With PET-OMAD-S (machine-learned potential), we obtain for Cu2AlGaS4 (I-4) a V/N of 18.2 Å3/atom.
Calculations on Zn2GeSiN4 (Pc) with DFT (PBE) yield a V/N of 11.1 Å3/atom.
With DFT (PBE), we obtain for orthorhombic IrNiSi2 (#26) a V/N of 13.4 Å3/atom.
Calculations on CsCaBrCl2 (P4/mmm) with PET-OMat-S+D3(BJ) (machine-learned potential) yield a V/N of 33.2 Å3/atom.
Calculations on orthorhombic Pb3S2Se (#71) with PET-MAD-S 1.6 (machine-learned potential) yield a V/N of 27.7 Å3/atom.
With DFT (PBE), we obtain for rhombohedral AgCuAl (#160) a V/N of 15.2 Å3/atom.
With MACE-MPA-0 (machine-learned potential), we obtain for SrYCoO4 (I4mm) a V/N of 12.5 Å3/atom.
With DFT (PBEsol), we obtain for tetragonal Mg2GeO4 (#122) a V/N of 12.1 Å3/atom. Experiment gives Mg2GeO4 (Fd-3m) a volume of 10.01 Å³/atom (diffraction).
Calculations on cubic ZnCdIn4O8 (#216) with DFT (PBE) yield a V/N of 13.9 Å3/atom.
With PET-OMAD-S (machine-learned potential), we obtain for wurtzite MgTe (#186) a V/N of 33.3 Å3/atom. In the lab, MgTe (P63mc) shows a volume of 32.42 Å³/atom (diffraction).
Calculations on monoclinic In2AlN2As (#8) with DFT-LDA yield a V/N of 17.1 Å3/atom.
Calculations on CuPt-ordered Ga2AsSb with DFT (PBE) yield a V/N of 27.5 Å3/atom.
With DFT (PBE), we obtain for orthorhombic VTaO4 (#65) a V/N of 11.3 Å3/atom.
With DFT (PBE), we obtain for β′-AgZn (#221) a V/N of 16.1 Å3/atom. In the lab, it shows a volume of 15.72 Å³/atom (diffraction).
With MACE-MPA-0 (machine-learned potential), we obtain for Hg3Mg3Se5S (P31m) a V/N of 28.4 Å3/atom.
With r2SCAN meta-GGA, we obtain for LuAl3 (P63/mmc) a V/N of 18.4 Å3/atom.
With DFT (PBE), we obtain for monoclinic GeSi3C3Sn (#6) a V/N of 14.6 Å3/atom.
Calculations on PtAg2H2 (C2/m) with DFT-LDA yield a V/N of 11.1 Å3/atom.
With EAM (force field), we obtain for cubic W5Au3 (#229) a V/N of 16.9 Å3/atom.
With DFT (PBEsol), we obtain for orthorhombic Ga3AlP3Sb (#25) a V/N of 22.1 Å3/atom.
Calculations on cubic BaCl2 (#225) with PET-MAD-S 1.6 (machine-learned potential) yield a V/N of 32.9 Å3/atom. As measured, it has a volume of 32.95 Å³/atom (diffraction).
Calculations on orthorhombic In3AlSb4 (#25) with DFT (PBE) yield a V/N of 34.8 Å3/atom.
Calculations on monoclinic Pb2SeTe (#8) with GFN1-xTB (tight binding) yield a V/N of 28.0 Å3/atom.
With DFT (PBE), we obtain for tetragonal Zn3SiO5 (#129) a V/N of 11.0 Å3/atom.
Calculations on monoclinic Ge3Si3P4As2 (#8) with SevenNet-0+D3(BJ) (machine-learned potential) yield a V/N of 21.0 Å3/atom.
With DFT-LDA, we obtain for triclinic YTaBr3Cl5 (#1) a V/N of 27.3 Å3/atom.
With DFT (PBEsol), we obtain for monoclinic Al4PAs3 (#6) a V/N of 22.2 Å3/atom.
Calculations on cubic TaNb3C4 (#221) with DFT-LDA yield a V/N of 10.8 Å3/atom.
With SevenNet-0 (machine-learned potential), we obtain for monoclinic Ge2Bi2SeSTe3 (#8) a V/N of 31.2 Å3/atom.
Calculations on TaW3 (Fm-3m) with SevenNet-l3i5 (machine-learned potential) yield a V/N of 16.6 Å3/atom.
With PET-OMat-S (machine-learned potential), we obtain for hexagonal K3P (#194) a V/N of 36.3 Å3/atom.
With DFT-LDA, we obtain for InGa3As3Sb (Cm) a V/N of 25.2 Å3/atom.